First-principles data

According to PBE, SrCaF$_4$ in R-3m ((0001) plane strained biaxially by +3%, remaining dimensions unchanged) has a theoretical smallest direct gap of 6.631 eV.
According to PBEsol, Ga$_3$Al$_3$Sb$_4$As$_2$ in Pmm2 (remark: doubtful: the gap is so narrow that the bands may be crossed or inverted) has a theoretical smallest direct gap of 0.316 eV.
When unstrained RuSi (P213) is measured, the band gap is 0.31 eV (activated resistivity). According to PBEsol, RuSi in P2$_1$3 (at the lattice parameters of MnSi) has a theoretical smallest direct gap of 0.281 eV.
At the LDA (VWN) level, MgCdS2 in P3m1 shows a theoretical smallest direct gap of 1.767 eV.